compound  symmetry  case  method  remark  result  experiment
Rb₂LiFeF₆  P3̄m1, no. 164  -  r²SCAN  doubtful: it includes the strain energy of another functional's geometry  formation energy -2.93 eV atom⁻¹  -
Ru4GeSi3  R3  +1.5% uniaxial strain along [0001]  revPBE  -  calculated Eg^dir 0.251 eV  -
Ba₂RhCrO₅  Fmmm, no. 69  -  r²SCAN  -  max. atomic spin moment ms 2.790 μ_B  -
Sc₂AlGaN₄  Cm, no. 8  -  B3LYP  -  calculated Eg^dir 3.106 eV  -
Eu3FeO  Pm-3m  -  WC  doubtful  electronic density of states near the Fermi level (within about 0.2 eV) 1.551 states/eV per atom; spin polarisation in the vicinity of the Fermi level -45.50 %  -
NaH₂Sb₃O₉  P1̄, no. 2  -  SevenNet-l3i5 (machine-learned potential)  -  lowest ω_opt(Γ) (< 0 if imaginary) 45.48 cm^-1  -
WReS4  P-6m2  at 1 GPa  LDA  -  atomic volume 16.6 A^3/atom  -
NiAsSe₃  C2/m, no. 12  -3.6% (001) biaxial strain  rev-vdW-DF2  -  electronic density of states near the Fermi level (within about 0.2 eV) 0.614 states/eV per atom; E_strained − E_unstrained 13.70 meV/atom; average in-plane stress (σxx + σyy)/2 (tensile > 0) -3.213 GPa  -
ScAlO₃  R3m, no. 160  -  MACE-MPA-0+D3(BJ) (machine-learned potential)  -  atomic volume 11.0 A^3/atom  ScAlO3 (Pnma): volume 9.30 Å³/atom (diffraction)
ordered W₀.₂₅Mo₀.₇₅Te₂  Imm2, no. 44  under uniaxial strain of +1% in the [100] direction, other dimensions fixed  rev-vdW-DF2  doubtful: the k-points may have missed a band edge, or a crossing of bands  electron effective mass 0.51 m0  -
SnGe₄Si  P3m1, no. 156  -1.5% (112̄0) biaxial strain  MACE-MPA-0 (machine-learned potential)  -  E_strained − E_unstrained 4.322 meV/atom; average in-plane stress (σxx + σyy)/2 (tensile > 0) -1.906 GPa  -
InGa₂Sb₂As  P3m1, no. 156  at 6 gigapascals  PBEsol  -  atomic volume 26.0 A^3/atom  -
orthorhombic LaTaO₄  -  (001) plane strained biaxially by -3.6%, remaining dimensions unchanged  MACE-MPA-0 (machine-learned potential)  -  E_strained − E_unstrained 40.40 meV/atom; average in-plane stress (σxx + σyy)/2 (tensile > 0) -14.07 GPa  -
Co4InBi  P-6m2  -  SCAN  -  calculated band-gap energy 0.00 eV  -
MoRu  P6̄m2, no. 187  at 2.5 gigapascals  PET-OMat-S (machine-learned potential)  -  lowest ω_opt(Γ) (< 0 if imaginary) 126.6 cm^-1  -
BaZrTe₃  P6₃/mmc, no. 194  -  PW91  doubtful: it includes the strain energy of another functional's geometry  formation energy -1.25 eV atom⁻¹  -
PtAu  P4/mmm, no. 123  +1% (110) biaxial strain  PBEsol  -  cell length a 2.804 Å; c 4.072 Å; mass per unit volume 20.34 g/cm³; average nearest-neighbor distance 2.804 Å; d_min(Au–first shell) 2.804 Å; longest center-to-vertex distance in the Au coordination polyhedron 2.860 Å  -
Hf6Co16Ge7  Fm-3m  -  PBE  -  calculated E_CBM − E_VBM over the mesh k-points only (may exceed the true Eg, taken as 0 if below 0.1 eV) 0.00 eV  -
ZrS₂  Pa3̄, no. 205  -  PBEsol  -  mass per unit volume 4.182 g/cm³; average nearest-neighbor distance 2.566 Å; cell length a 6.272 Å; d_min(Zr–any atom) 2.566 Å  ZrS2 (phase not stated): density 3.87 g/cm³ (hexagonal)
CaZn₂P₂  P3̄m1, no. 164  -  PBE  -  lowest ω_opt(Γ) (< 0 if imaginary) 59.79 cm^-1  -
Pt₆Ge₂Si  P6̄2m, no. 189  -  SevenNet-0 (machine-learned potential)  -  formation energy -0.46 eV atom⁻¹  -
Nb₂Cd₃As₄  P4̄3m, no. 215  -  MACE-MPA-0 (machine-learned potential)  -  bulk modulus B0 59 GPa  -
Mn2PtNi5  P4/mmm  -3% uniaxial strain along [100], other dimensions held  PBEsol  -  total magnetic moment per atom 1.12 μB/atom  -
Ba₃HfTi₂O₉  Cmmm, no. 65  -  r²SCAN  -  atomic volume 13.4 A^3/atom  -